Within PBEsol, In2GaAlS5O (Cm) is found to have a calculated smallest direct gap of 0.717 eV. Within HSEsol, In2GaP3 (Imm2) is found to have a calculated smallest direct gap of 1.610 eV. InGa6YN8 (P-42m) was studied in HSE06@PBE, where its calculated smallest direct gap equals 2.318 eV. Si3Ge2Sn (P3m1) (+0.75% strain applied along the [1-100] axis) was studied in HSE06, where its calculated smallest direct gap equals 0.205 eV. Within HSE06, a two-dimensional (2D) nanosheet of MoS2 (uniaxial strain ε_xx = +2%, x ∥ shortest lattice vector) is found to have a calculated smallest direct gap of 2.048 eV. h-BN (P63/mmc) (-2% strain applied along the [11-20] axis) was studied in LDA, where its calculated smallest direct gap equals 3.454 eV. When BN (hexagonal (layered), P63/mmc) is measured, the smallest direct gap is 6.42 eV (film, 300 K, photocurrent excitation spectroscopy). Within PBEsol0, ordered Cd0.5Hg0.5Br2 (C2/m) is found to have a calculated smallest direct gap of 3.532 eV. ordered Ba0.5Sr0.5TiO3 (Imm2) was studied in RPBE, where its calculated smallest direct gap equals 2.095 eV. Measurements on Ba0.5Sr0.5TiO3 (alloy, Pm-3m) find a smallest direct gap of 3.96 eV (film, optical transmittance). Within HSE06, Zn2Al2O5 (P63/mmc) (at 12 GPa) is found to have a calculated smallest direct gap of 4.130 eV. La2PbHfO6 (R-3) (+1.5% (0001) biaxial strain) was studied in PBEsol, where its calculated smallest direct gap equals 2.553 eV. Within HSE06, rocksalt YbO is found to have a calculated smallest direct gap of 0.631 eV. In experiments on YbO (Fm-3m), the band gap is 0.25 eV (film, optical absorption). Al6PAs2Sb3 (P3m1) (+2.25% (0001) biaxial strain) was studied in PBE0, where its calculated smallest direct gap equals 1.671 eV. HfSnO4 (Cmmm) was studied in GW (G0W0@PBE), where its calculated smallest direct gap equals 3.923 eV. Within HSE06@PBE, BaSnS3 (P63/mmc) is found to have a calculated smallest direct gap of 1.386 eV. Within PW91, Mg2Zn4SSe5 (P3m1) is found to have a calculated smallest direct gap of 1.470 eV. MgZn3S3Te (P3m1) (+3% uniaxial strain along [11-20], other dimensions held) was studied in HSE06, where its calculated smallest direct gap equals 1.258 eV. vacancy-ordered double perovskite Cs2SnCl6 (+1.6% strain applied along the [001] axis) was studied in HSE06@PBE, where its calculated smallest direct gap equals 3.957 eV. Experiment gives unstrained Cs2SnCl6 (Fm-3m) an optical gap of 4.89 eV (powder, diffuse reflectance). A two-dimensional (2D) nanosheet of Bi2Te3 was studied in r2SCAN, where its calculated smallest direct gap equals 1.605 eV. Within PBE+D3(BJ), Hg2TeO3 (Pma2) (P = 2 GPa) is found to have a calculated smallest direct gap of 1.898 eV. Within HSE06@PBE, Hf2N2S (P63/mmc) (-4.5% biaxial strain in the (0001) plane) is found to have a calculated smallest direct gap of 3.530 eV. Within GW (G0W0@PBE), monoclinic HfO2 (P21/c) (-1% (100) biaxial strain) is found to have a calculated smallest direct gap of 5.571 eV. In the lab, unstrained HfO2 (monoclinic, P21/c) shows a smallest direct gap of 5.61 eV (powder, 300 K, diffuse reflectance). Within HSE06@PBE, CaCO3 (Ama2) is found to have a calculated smallest direct gap of 7.071 eV. Within HSE06, LuInGa2O6 (Cm) is found to have a calculated smallest direct gap of 3.491 eV. KPt2S3 (R-3m) was studied in GW (G0W0@PBEsol), where its calculated smallest direct gap equals 1.993 eV. A two-dimensional (2D) nanosheet of CdGeCl6 was studied in HSE06, where its calculated smallest direct gap equals 4.133 eV. BiF3 (Pnma) was studied in HSE06@PBE, where its calculated smallest direct gap equals 5.974 eV. SnPtS4 (P2/m) was studied in HSE06, where its calculated smallest direct gap equals 1.724 eV. Within HSE06, PbGe3Se4 (Cm) (+2% (010) biaxial strain) is found to have a calculated smallest direct gap of 0.616 eV. Within HSE06@PBE, rhombohedral SbI3 (R-3) (+3% biaxial strain in (0001), no Poisson relaxation) is found to have a calculated smallest direct gap of 2.584 eV. Measurements on unstrained SbI3 (R-3) find a band gap of 2.3 eV. KAlZr2O6 (Amm2) was studied in PBEsol, where its calculated smallest direct gap equals 3.601 eV. Within PBEsol, ordered Sc0.5Al0.5N (R-3m) (in the unit cell of InAlN2) is found to have a calculated smallest direct gap of 2.516 eV. AlB4N5 (R3m) was studied in PBE, where its calculated smallest direct gap equals 3.913 eV.